DFT results

Compound	Symmetry	Case	Functional	Remark	Result	experimental value
MnFeGa2F10	C2/m	-	MACE-MPA-0 (machine-learned potential)	without LO-TO splitting	highest Γ-point phonon frequency 597 1/cm	-
Sc$_2$BiAlO$_6$	R3	ε_[0001] = +2%, uniaxial	DFT-PBEsol	-	cell length a 5.310 Å; unit-cell parameter c 14.60 Å; calculated density 5.892 g/cc; average nearest-neighbour interatomic distance 2.002 Å; smallest first-neighbour distance of aluminum 1.935 Å; d$_{max}$ from Al to its first coordination shell 1.981 Å	-
WSeTe	P-6m2	-	DFT-PBE	doubtful: it includes the strain energy of another functional's geometry	E − E(P63mc ordering) 4.513 meV/atom	-
Sc$_4$In$_3$N$_7$	C2/m	ε_[010] = +2%, uniaxial	SevenNet-l3i5 (machine-learned potential)	-	elastic strain energy 3.543 meV/atom; uniaxial normal stress (compression negative) 4.521 GPa	-
SrNi$_2$ZrO$_6$	P4/mmm	under 12 GPa pressure	rSCAN	-	DOS near E$_F$ (about ±0.2 eV) 0.243 states/eV per atom	-
Sb$_2$CoFeO$_6$	R3	-	PET-OMat-S (machine-learned potential)	-	modulus of rigidity (Hill average) 37.51 GPa; E$_{Hill}$ 97.05 GPa; elastic stiffness c11 185.0 GPa; elastic stiffness c12 85.44 GPa; elastic stiffness c13 24.60 GPa; elastic stiffness c33 111.8 GPa	-
4H-Au	P6$_3$/mmc	ε_[0001] = +0.75%, uniaxial	DFT-PBEsol	-	cell length a 2.880 Å; unit-cell parameter c 9.646 Å; calculated density 18.88 g/cc; average nearest-neighbour interatomic distance 2.880 Å; smallest first-neighbour distance of gold 2.880 Å; d$_{max}$ from Au to its first coordination shell 2.929 Å	unstrained Au (fc cubic, Fm-3m): density = 19.3 g/cm³ (293 K)
NbW$_2$MoS$_8$	P-6m2	-	SevenNet-0 (machine-learned potential)	doubtful: it includes the strain energy of another functional's geometry	E$_f$ -0.9 eV per atom	-
HfSnO$_4$	Cmmm	ε$_{biax}$ = +3% in the (001) plane	DFT-PBEsol	-	elastic strain energy 21.53 meV/atom; mean in-plane normal stress in the tension-positive convention 8.788 GPa	-
NaLaZr$_2$O$_6$	I-42m	ε$_{biax}$ = +2% in the (001) plane	DFT (LDA)	-	elastic strain energy 9.498 meV/atom; mean in-plane normal stress in the tension-positive convention 5.769 GPa	-
Cs$_2$WI$_6$	Fm-3m	-	DFT-PBEsol	-	atomic volume 39 A^3/atom	-
SnO$_2$	P4$_2$/nmc	under 2 GPa pressure	MACE-MPA-0+D3(BJ) (machine-learned potential)	without LO-TO splitting	highest Γ-point phonon frequency 694 1/cm	SnO2 (rutile, P42/mnm) at ambient pressure: highest zone-centre phonon = 779.5 cm⁻¹ (powder, 80 K, Raman spectroscopy)
Sb$_2$Te$_3$	-	two-dimensional structure	DFT-PBEsol	-	average nearest-neighbour interatomic distance 3.013 Å; thickness excluding van der Waals radii 7.343 Å; cell length a 4.239 Å; ⟨d$_{NN}$⟩ (Sb site, 6-fold coordination) 3.061 Å	-
Zr$_2$CN	P4/mmm	-	DFT-PBEsol	without LO-TO splitting	highest Γ-point phonon frequency 521 1/cm	-
K3TaO8	I-42m	-1.5% biaxial strain in the (001) plane	DFT-PBEsol	-	elastic strain energy 2.237 meV/atom; mean in-plane normal stress in the tension-positive convention -1.644 GPa	-
NaNO$_2$	Imm2	-	GW (G0W0 from PBE)	-	computed minimum direct band gap 6.807 eV	optical gap = 3.14 eV (single crystal, 298 K, approximate, optical absorption edge)